Calculated properties

Ca2LaNbO6 in R3, at 16 GPa / mBEEF / atomic volume: 13.0 Å³/atom
RhAl2 in Cmcm / LDA / atomic volume: 13.7 Å³/atom
K2InLiTeSe in I212121 / LDA / atomic volume: 29.4 Å³/atom
FrLi3S2 in P-3m1 / PBEsol+SOC / atomic volume: 31.8 Å³/atom
CdHgSTe in Pmm2 / MS0 / atomic volume: 30.1 Å³/atom
Ga2AlSb3 in I-4m2, +2.4% axial strain in the [100] direction / OFR2 / atomic volume: 28.9 Å³/atom
LaAuO3 in R-3c / PBEsol / atomic volume: 13.6 Å³/atom [expt.: LaAuO3 (Pbcm): volume = 15.02 Å³/atom (diffraction)]
Ge2Sn5C in Pmm2 / SOGGA / atomic volume: 25.8 Å³/atom